DFT results

| formula | space group | case | method | remark | cell volume per atom [Å^3/atom] | experimental value |
|---|---|---|---|---|---|---|
| Li2PdGa | F-43m | - | optB88-vdW | - | 14.4 | - |
| Ti6VSiC4 | P-6m2 | +3% biaxial strain in the (10-10) plane | SevenNet-l3i5 (machine-learned potential) | - | 12.7 | - |
| InGaAlN3 | Cm | - | DFT-PBEsol | - | 12.3 | - |
| ordered Ge0.625Si0.375 | P3m1 | at 4 GPa | PET-MAD-S 1.6 (machine-learned potential) | - | 20.8 | - |
| SnGeSi2O8 | P2/m | +3% uniaxial strain along [010] | DFT-PBE | - | 9.6 | - |
| CdMn3Ru4O12 | Im-3 | - | PBE+U | - | 10.9 | - |
| ordered Ge0.5Si0.5O2 | P21/c | - | PET-MAD-S 1.6 (machine-learned potential) | - | 8.5 | - |
| cubic lead(II) titanate | Pm-3m | at 3 GPa | MS2 | - | 12.0 | PbTiO3 (P4mm) at ambient pressure: volume = 12.62 Å³/atom (298 K, diffraction) |
| Ga2SbBi | P4mm | at 6 GPa | vdW-DF2 | doubtful: it relaxed to a cell whose proportions differ from the given one's by over 8% | 27.1 | - |
| rhombohedral potassium metaniobate | R3m | - | SCAN | - | 13.0 | KNbO3 (P4mm): volume = 12.98 Å³/atom (diffraction) |
| monoclinic HfO2 | P21/c | - | DFT-PBE | - | 11.8 | volume = 11.53 Å³/atom (diffraction) |
| CaIn2SbP | P63mc | - | DFT-PBE | - | 29.2 | - |
| In2Ga2SSe3 | P3m1 | -3% uniaxial strain along [11-20] | PBE+D3(BJ) | - | 25.7 | - |
| ordered Ge1.5Si1.5N4 | P-6 | -2% biaxial strain in the (0001) plane | DFT-PBEsol | - | 11.2 | - |
| wurtzite gallium monophosphide | P63mc | - | PET-MAD-S 1.6+D3(BJ) (machine-learned potential) | - | 19.9 | GaP (F-43m): volume = 20.24 Å³/atom (diffraction) |
| YSc4GaN6 | Cmmm | +1.6% biaxial strain in the (010) plane | DFT (r2SCAN) | - | 12.0 | - |